Simulation summary

SevenNet-l3i5 (machine-learned potential) predicts that InAg [Pm] (biaxial ε∥ = +0.8%, (001) plane) has an E(ε) − E(0) of 0.262 meV atom⁻¹ and a mean biaxial stress (tension positive) of 0.239 GPa.
PET-OMat-S (machine-learned potential) gives TiTa7C8 [Pmmm] a min. optical phonon freq. at Γ (imag. as negative) of 78.14 cm^-1.
revPBE gives Ti2Mg3O7 [Cmc21] a calculated lowest direct bandgap of 2.985 eV.
LDA predicts that ZnSn3O4 [R3m] has a min. optical phonon freq. at Γ (imag. as negative) of 38.22 cm^-1.
PBEsol predicts that CuAu2Fe [C2/m] (under 3 GPa) has a calculated bandgap of 0.00 eV.
rev-vdW-DF2 gives PdSnSe4 [P2/m] a ΔHf of -0.33 eV atom⁻¹.
PBE predicts that NiCoSi4 [P4/mmm] (biaxial ε∥ = +1%, (001) plane) has a length of lattice vector a of 3.859 angstrom, a lattice parameter c of 5.315 angstrom, a density of 4.825 g/cm³, a ⟨dNN⟩ of 2.336 angstrom, a shortest bond length from Co to its first coordination sphere of 2.332 angstrom and a maximum first-shell Co–neighbour separation r_max of 2.332 angstrom.
PBE predicts that Ag2BC2 [I4/mmm] has a ΔHf of 1.16 eV atom⁻¹.
r2SCAN predicts that GeSiCSn [Pmm2] (remark: doubtful: it includes the strain energy of another functional's geometry) has a ΔHf of 0.45 eV atom⁻¹.
PBE gives W3Al [P2/m] a volume of 15.9 Å³ per atom.
PBE gives tetragonal perovskite RuSrO3 [I4/mcm] a net magnetization of 0.37 μB/atom. Experiment gives RuSrO3 (orthorhombic) a saturation moment per atom of 0.28 μB (low temperature).
MACE-MPA-0 (machine-learned potential) gives Ni4GeSi [Pmmn] (-0.8% [010] uniaxial strain) an E(ε) − E(0) of 0.622 meV atom⁻¹ and a uniaxial stress (tension positive) of -2.199 GPa.
WC gives NiZrGe2 [Immm] a N(E) within ~0.2 eV of EF of 0.568 states/eV per atom and an average electron speed at the Fermi level of 4.151 10⁵ m/s.
PBE gives Zn2SSe [P63mc] (remark: doubtful: it includes the strain energy of another functional's geometry) an energy relative to the P3m1 ordering with 38% unlike pairs of 0.135 meV atom⁻¹.
PBE predicts that ScGa2AlO6 [Cm] (at 5 GPa) (remark: doubtful) has a reciprocal of the direction-averaged inverse hole effective mass of 2.356 m_0.
PBE+U gives V3Ca2LiO9 [C2] a volume of 11.0 Å³ per atom.
LDA gives WSTe [R3m] a min. optical phonon freq. at Γ (imag. as negative) of 151.8 cm^-1.
r2SCAN gives ilmenite-type SnMnO3 (under 12 GPa) a net magnetization of 0.00 μB/atom.
MACE-MPA-0 (machine-learned potential) gives PtPdS2 [Pmmm] (Pmmm-ordered, unlike-pair fraction 67%) a relative energy E_rel (reference: Pmm2 ordering) of -5.632 meV atom⁻¹.
PET-OMat-S (machine-learned potential) gives MgSiN2 [R3m] (remark: without LO-TO splitting) an ω_max(Γ) of 1019 cm^-1. In experiments on MgSiN2 (wurtzite-derived orthorhombic, Pna21), the highest zone-centre phonon is 1026 cm⁻¹ (powder, Raman).
PET-MAD-S 1.6 (machine-learned potential) gives TaZr2N3 [I4/mmm] (+4.5% uniaxial strain along [100]) an E(ε) − E(0) of 17.17 meV atom⁻¹ and a uniaxial stress (tension positive) of 10.39 GPa.
r2SCAN gives a 2D sheet of H2MnO2 a valence band maximum below the vacuum level of 2.13 eV.
r2SCAN gives HfTi6N7 [C2/m] (-1.6% uniaxial strain along [001]) a maximum first-shell N–neighbour separation r_max of 2.199 angstrom and a strain averaged over the two transverse directions of 0.416 %.
PBEsol+U gives InFeO3 [R32] a calculated bandgap of 2.28 eV.
PW91+U predicts that NiO [R-3m] has a largest local magnetic moment (spin contribution) of 1.739 μB. Measurements on it find an ordered moment of 2 μB (rhombohedral, for Ni, neutron diffraction).
PBE+U predicts that ReFe2O6 [P42/mnm] has a ΔHf of -1.82 eV atom⁻¹.
PBE gives beta-Si3N4 a calculated bandgap of 4.25 eV. Experimentally, Si3N4 (c (cubic), Fd-3m) has a band gap of 4.8 eV.
WC predicts that CaF2 [Fm-3m] (remark: without LO-TO splitting) has an ω_max(Γ) of 319 cm^-1. Experiment gives CaF2 (Fm-3m) a highest zone-centre phonon of 320 cm⁻¹ (fluorite, Raman spectroscopy).
PBEsol predicts that orthorhombic NiLi2O2 has a volume of 9.2 Å³ per atom. Measurements on NiLi2O2 (Immm) find a volume of 9.39 Å³/atom (diffraction).
PBE0@PBE gives MoWS2Se2 [P3m1] a calculated lowest direct bandgap of 2.504 eV. Measurements on MoWS2Se2 (alloy, P63/mmc) find an optical gap of 1.74 eV (nanostructure, UV-Vis absorbance).
PBEsol predicts that L12 InPt3 [Pm-3m] has a volume of 15.9 Å³ per atom. Experiment gives it a volume of 15.86 Å³/atom (diffraction).
PET-OMat-S (machine-learned potential) predicts that a 2D sheet of Ge2MnSe4 (remark: doubtful: it includes the strain energy of another functional's geometry) has a ΔHf of -0.32 eV atom⁻¹.